Experiment gives Mg3O8V2 (Cmce) a = 6.062, b = 11.44, c = 8.315 Å (powder, 298 K, X-ray diffraction, on the paper's own axes). Experiment gives unstrained Mg3O8V2 (orthorhombic, Cmce) a density of 3.473 g/cm³ (calculated from unit cell, X-ray). r2SCAN predicts that Mg3O8V2 in #64 (+1% biaxial strain in the (100) plane) has a lattice parameter a of 5.992 Å, a b of 11.55 Å, a length of lattice vector c of 8.372 Å, a D_calc of 3.470 g cm⁻³, an avg. NN distance r_NN of 1.793 Å and a distance from oxygen to the closest atom in its first coordination shell of 1.695 Å.

r2SCAN gives Hf3ZrRh2 in P4mm a lattice parameter a of 3.263 Å, a length of lattice vector c of 10.57 Å, a D_calc of 12.28 g cm⁻³, an avg. NN distance r_NN of 2.824 Å and a mean nearest-neighbour (NN) distance of zirconium for a coordination number of 14 of 3.121 Å.

When O2Si (Cc) is measured, a = 18.49, b = 4.991 Å (single crystal, single-crystal X-ray diffraction, on the paper's own axes) and the density is 2.26 g/cm³ (low tridymite (monoclinic)). PBEsol gives O2Si in #9 a lattice parameter a of 5.085 Å, a b of 8.733 Å, a length of lattice vector c of 8.384 Å, a D_calc of 2.145 g cm⁻³, an avg. NN distance r_NN of 1.616 Å and a conventional unit-cell parameter β of 91.53 degrees.

r2SCAN gives CuLa2Pd in #38 a lattice parameter a of 4.631 Å, a b of 3.979 Å, a length of lattice vector c of 11.07 Å, a D_calc of 7.290 g cm⁻³ and an avg. NN distance r_NN of 2.958 Å.

r2SCAN gives CsF5K2Rb2 in #12 (-3% uniaxial strain along [001]) a lattice parameter a of 13.20 Å, a b of 3.976 Å, a length of lattice vector c of 9.387 Å, a D_calc of 3.658 g cm⁻³, an avg. NN distance r_NN of 2.713 Å and a distance from potassium to the closest atom in its first coordination shell of 2.648 Å.

Measurements on LaMg3 (Fm-3m) find a = 7.49 Å (DO3). PBEsol gives D03 LaMg3 a lattice parameter a of 7.426 Å, a D_calc of 3.436 g cm⁻³ and an avg. NN distance r_NN of 3.215 Å.

HSE06 predicts that Ag2In2STe3 in #5 (at 1.5 GPa) has a lattice parameter a of 13.69 Å, a b of 6.352 Å, a length of lattice vector c of 6.263 Å, a D_calc of 5.842 g cm⁻³, an avg. NN distance r_NN of 2.610 Å and an average In-site bond length (4 nearest neighbors) of 2.707 Å.

r2SCAN predicts that AlAsGa3Sb3 in #156 has a lattice parameter a of 4.253 Å, a length of lattice vector c of 14.04 Å, a D_calc of 5.107 g cm⁻³ and an avg. NN distance r_NN of 2.583 Å.

In experiments on unstrained BeO (P63mc), a = 2.698 Å and the density is 3.025 g/cm³ (given as specific gravity). r2SCAN gives wurtzite BeO in P63mc (+2% uniaxial strain along [1-100]) a lattice parameter a of 2.728 Å, a length of lattice vector c of 4.358 Å, a D_calc of 2.994 g cm⁻³, an avg. NN distance r_NN of 1.648 Å, a distance from beryllium to the closest atom in its first coordination shell of 1.648 Å and a longest Be–neighbour distance in the first coordination sphere of 1.662 Å.

r2SCAN gives PdPt2Sb2 in #166 (-2% uniaxial strain along [1-100]) a lattice parameter a of 3.983 Å, a length of lattice vector c of 21.34 Å, a D_calc of 12.37 g cm⁻³, an avg. NN distance r_NN of 2.652 Å, a distance from palladium to the closest atom in its first coordination shell of 2.795 Å and a longest Pd–neighbour distance in the first coordination sphere of 2.813 Å.

r2SCAN gives CN2NbTa2 in #6 a lattice parameter a of 5.202 Å, a b of 2.928 Å, a length of lattice vector c of 5.279 Å, a D_calc of 11.73 g cm⁻³, an avg. NN distance r_NN of 2.089 Å and a conventional unit-cell parameter β of 119.4 degrees.

r2SCAN gives Ge5Si3 in #6 (+1.2% biaxial strain in the (001) plane) a lattice parameter a of 6.565 Å, a b of 3.977 Å, a length of lattice vector c of 6.764 Å, a D_calc of 4.207 g cm⁻³, an avg. NN distance r_NN of 2.410 Å and a distance from silicon to the closest atom in its first coordination shell of 2.391 Å.

Measurements on As2BaCd2 (P-3m1) at ambient pressure find a = 4.516 Å (powder, Guinier X-ray diffraction). r2SCAN predicts that CaAl2Si2-type As2BaCd2 in #164 (at 2 GPa) has a lattice parameter a of 4.499 Å, a length of lattice vector c of 7.633 Å, a D_calc of 6.355 g cm⁻³, an avg. NN distance r_NN of 2.836 Å, a distance from arsenic to the closest atom in its first coordination shell of 2.726 Å and a longest As–neighbour distance in the first coordination sphere of 2.807 Å.

r2SCAN predicts that BaIr in #194 has a lattice parameter a of 5.369 Å, a length of lattice vector c of 4.853 Å, a D_calc of 9.031 g cm⁻³ and an avg. NN distance r_NN of 2.878 Å.

PBEsol gives Co3Sc2Ti in #10 a lattice parameter a of 4.306 Å, a b of 3.006 Å, a length of lattice vector c of 6.809 Å, a D_calc of 6.246 g cm⁻³, an avg. NN distance r_NN of 2.559 Å and a mean nearest-neighbour (NN) distance of scandium for a coordination number of 14 of 2.821 Å.

In the lab, TiO2 (Pbcn) shows a = 4.531, b = 5.501, c = 4.906 Å (powder, on the paper's own axes). In the lab, unstrained TiO2 (TiO2 II (α-PbO2 type), Pbcn) shows a density of 4.329 g/cm³. r2SCAN gives TiO2-II in Pbcn (+1.2% uniaxial strain along [010]) a lattice parameter a of 4.524 Å, a b of 5.580 Å, a length of lattice vector c of 4.883 Å, a D_calc of 4.304 g cm⁻³, an avg. NN distance r_NN of 1.868 Å and a distance from titanium to the closest atom in its first coordination shell of 1.868 Å.